First-principles data

r2SCAN gives tetragonal VCs4Se4 [I41/acd] a ΔEf of -1.30 eV per atom. r2SCAN predicts that MnFeS2 [P-3m1] (remark: the magnetic order is undecided) has a max. atomic moment of 4.18 μB, a magnetisation μ0M of 0.18 T, an abs((N_↑ − N_↓)/(N_↑ + N_↓)) at EF of 100 % and a min(E_non-FM) − EFM of -154 meV per magnetic atom. linear response in r²SCAN gives Ni3ZnN [P63/mmc] an electron-phonon coupling constant of 1.62. r2SCAN gives cubic CuLiAs [F-43m] a r2SCAN resistivity of a square wire of width 8 nm at room temperature of 20.1 μΩ cm. HSE06 gives tetragonal CuGdO2 [I41/amd] a mean free path above which phonons carry half of the heat at room temperature (Boltzmann transport, HSE06) of 77.0 nm and a four-phonon scattering fraction for heat-carrying phonons at room temperature (BTE, HSE06) of 8.9 %. r2SCAN predicts that a (312)-oriented tetragonal GaMgLi2 surface [P4/nmm] has a workfunction of 3.21 eV. r2SCAN gives trigonal Bi2SnSb2 [P-3m1] a density of 8.18 g cm⁻³, a signed distance to the hull of all other phases (positive above) of 62 meV atom⁻¹, a cohesion energy of 2.54 eV per atom and a total DOS at the Fermi energy of 0.35 per eV per atom. phonons at Γ and the response to a field (r²SCAN) gives rhombohedral Ba6N2Se3 [R-3c] (temperature: 600, bands: hse06, carriers: holes, doping: 19) an ε_static as supplied to AMSET of 24.3 and an effective polar optical phonon energy ħω_po of 30 meV. r2SCAN gives tetragonal Co2YB2 [I4/mmm] (spin-orbit: if heavy) a ρ(300 K) for 8 nm × 8 nm wire (r2SCAN, SOC-corrected where applicable) of 21.6 μΩ cm. In experiments on KGeO5P (Pna21), the volume is 12.42 Å³/atom (diffraction). r2SCAN gives KTP-type KGeO5P an atomic volume of 12.5 Å³/atom. r2SCAN predicts that the (411) surface of Th3P4 [I-43d] (remark: may be polar) has a surface formation energy of 1.34 J/m². Experiment gives AlCaLiF6 (P-31c) a band gap of 12.65 eV (Li2ZrF6 type). r2SCAN predicts that colquiriite AlCaLiF6 has a theoretical VBM–CBM gap of 8.81 eV. a fit to the RPA's screening (on r²SCAN's bands) predicts that AlSnPO6 [P312] has a screening wave vector of 1.52 Å⁻¹. r²SCAN+U predicts that Mg4VO5 [I4/mmm] has an atomic volume of 9.5 Å³/atom. r2SCAN gives MgBe2O3 [Imm2] (temperature: 300) a r2SCAN Boltzmann-transport lattice thermal conductivity κl along the best-conducting direction at room temperature of 61.62 W/mK, a mean κ_lat at room temperature with no phonon–isotope scattering (r2SCAN phonon BTE) of 48.94 W/mK, a relative weight of four-phonon processes in the scattering of heat-conducting phonons at room temperature (r2SCAN Boltzmann transport) of 2.8 %, a phonon mean free path at 50% cumulative lattice thermal conductivity at room temperature (BTE, r2SCAN) of 49.2 nm, an a-axis lattice thermal conductivity at room temperature (r2SCAN, phonon BTE) of 40.76 W/mK and a component of the lattice thermal conductivity tensor along b at room temperature (DFT-r2SCAN, BTE) of 61.62 W/mK. r2SCAN predicts that rhombohedral Zr9Hf3Mg4C3N13 [R3m] has a ratio of the second-largest to the largest principal plasma energy of 1, a flat-surface solar absorptance of 52 %, a luminous transmittance in daylight (200 nm film) of 8 %, a Q_LSP (−ε′/ε″) at 555 nm of 0.00, a power reflection coefficient at 555 nm of 9 % and a reflectance difference between polarizations at 555 nm of 0 points. r2SCAN predicts that the (001) surface of YbNiSi2 [Cmcm] (no spin) has a workfunction of 4.16 eV. r²SCAN+U predicts that LaCrO4 [P21/c] has a G of 43 GPa and a Young's modulus of 115 GPa. rev-vdW-DF2 gives Cu4Te3 [R-3m] a ΔEf of 0.01 eV per atom. r2SCAN gives Sc2Ti4O11 [Cc] a density of 4.14 g cm⁻³, a signed distance to the hull of all other phases (positive above) of 55 meV atom⁻¹ and a cohesion energy of 6.84 eV per atom. Boltzmann equation in r²SCAN, with Ba's mass set to 207.2 predicts that Ba3Al4O9 [P-1] (temperature: 300, mass of: Ba, mass: 207.2) has a r2SCAN Boltzmann-transport lattice thermal conductivity κ_lat at room temperature, averaged over x, y and z, with the mass of one element artificially changed of 2.50 W/mK, a maximum directional κL at room temperature from the r2SCAN phonon Boltzmann transport equation with one element's mass modified of 2.84 W/mK, a lattice thermal conductivity along the least conductive direction at room temperature (BTE, r2SCAN, one element's atomic mass modified) of 2.15 W/mK, a κL,max/κL,min at room temperature (r²SCAN, BTE, mass of one element modified) of 1.32, a mean phonon thermal conductivity of the isotopically pure crystal at room temperature from the Boltzmann transport equation in r2SCAN, with the mass of one element altered of 2.50 W/mK and a r²SCAN BTE mode-averaged phonon linewidth normalized by frequency at room temperature with mass substitution on one element of 1.98 %. linear response in r²SCAN gives hexagonal Al3NiMg2 [P63/mmc] a r2SCAN electron-phonon coupling strength of 0.29. the Boltzmann equation for a metal (on r²SCAN's electron-phonon coupling, with PBEsol's spin-orbit correction) predicts that TaMoCN [Pmm2] (spin-orbit: if heavy) has an electron-phonon resistivity ρe-ph at room temperature of 25.10 μΩ cm, a minimum over directions of the phonon-limited resistivity ρ at room temperature (r2SCAN, with SOC correction if any) of 19.81 μΩ cm, a resistivity along the most resistive direction divided by that along the least resistive (r²SCAN, any spin-orbit correction included) of 1.78, an electron λ_mfp (300 K, r2SCAN, any SOC correction applied) of 19.3 nm, a Drude relaxation time at room temperature (r2SCAN, with any spin-orbit correction) of 39.7 fs and a ρ(300 K) for 8 nm × 8 nm wire (r2SCAN, SOC-corrected where applicable) of 41.9 μΩ cm. r²SCAN+rVV10 predicts that a (100)-oriented monoclinic WV2O8 surface [Cm] has a surface formation energy of 0.86 J/m².